Calculated properties

KCl by DFT (LDA) -> static dielectric constant 4.7 [measured: static permittivity = 4.7 (sylvite, natural mineral)]
perovskite KCoF3 (Pm-3m) by r2SCAN0 -> formation energy -3.01 eV per atom
rocksalt SrTe by HSE06+D3 -> volume 35.3 Å³ per atom
fct PtFe by LAK -> formation energy -0.38 eV per atom [measured: formation enthalpy = -45.9 kJ/mol (give or take 0.02)]
ZrSeS (#156) by PBE0 -> theoretical least direct gap 2.72 eV
Be4Si2O9H2 (#36) by HSEsol -> bulk modulus 73 GPa [measured: bulk modulus = 70 GPa (bertrandite, single crystal, isothermal, static compression)]
YLF (YLiF4) by r2SCAN+rVV10 (remark: the highest of several in any direction) -> LO phonon at Γ 599 cm⁻¹
vulcanite CuTe (#59) by r2SCAN+D4 -> lattice constant a 3.241 Å, lattice constant b 3.976 Å, lattice constant c 7.089 Å [measured: a = 3.155, b = 4.092, c = 6.956 Å (diffraction, on the paper's own axes)]
rocksalt CrN by vdW-DF-cx (remark: in the listed cell's axes, as a mean over any domains of the calculated Pmmn structure) -> elastic constant C11 591 GPa, elastic constant C12 110 GPa, elastic constant C13 110 GPa, elastic constant C33 591 GPa, elastic constant C44 119 GPa, elastic constant C66 119 GPa [measured: CrN (Fm-3m): C11 = 540 GPa (film, X-ray diffraction strain analysis of a polycrystalline coating)]
HfGeO4 (#88) by revTPSS -> volume 10.4 Å³ per atom [measured: volume = 10.34 Å³/atom (diffraction)]
PbCl2-type ThS2 by RPBE -> theoretical band gap 1.27 eV
EuZnGeS4 (Fddd) by vdW-DF-cx -> spin moment of Eu 6.68 μB